Calculated properties

- Pb₂NCl [P4̄m2, No. 115]: HSE06 calculated energy gap 0.00 eV
- MoTiSe₄ [P2/m, No. 10]: rVV10 calculated energy gap 0.00 eV
- sodium yttrium chloride (Na₃YCl₆) [Fm3̄m, No. 225]: PBE0@PBE calculated energy gap 5.92 eV
- In₂PAs [P3m1, No. 156]: r2SCANh calculated energy gap 0.77 eV
- SnSi₂C₃ [P3m1, No. 156], -3% biaxial strain parallel to (0001): PBEsol0 calculated energy gap 1.31 eV
- GeSb₂STe₃, 2D sheet: HSE06 calculated energy gap 0.56 eV
- Co₂NiPt [P4mm, No. 99]: PBE calculated energy gap 0.00 eV
- molybdic oxide (MoO₃) [Cmcm, No. 63], strained +2.4% in shear between [100] and [001]: LDA calculated energy gap 0.00 eV; vs measured: unstrained MoO3 (orthorhombic alpha-MoO3, Pnma): band gap 3.2 eV
- WMoNb₂Ta₂N₆ [P6̄, No. 174]: revPBE calculated energy gap 0.00 eV
- Ca₂Cs₂Cl₃Br₃ [Pmm2, No. 25]: HSE06@PBE calculated energy gap 5.84 eV
- Mn₂Sc₂Ca₄O₁₁ [P4/mmm, No. 123], in the unit cell of Ca₄Al₂Mn₂O₁₁: HSEsol calculated energy gap 2.11 eV
- SnHfO₄ [Cmmm, No. 65], -1.2% uniaxial deformation along [100]: optB88-vdW calculated energy gap 2.21 eV
- CaMg2Sb2 [P-3m1], -0.75% biaxial strain in the (0001) plane: HSE06@PBE calculated energy gap 1.42 eV
- NbFeS₄ [Pm, No. 6]: rev-vdW-DF2 calculated energy gap 0.00 eV
- magnesia (MgO) [P4/mmm, No. 123]: HSEsol calculated energy gap 3.24 eV; vs measured: MgO (NaCl type, Fm-3m): band gap 8.0 eV
- In6P3As2Sb [P-4m2]: HSE06 calculated energy gap 0.68 eV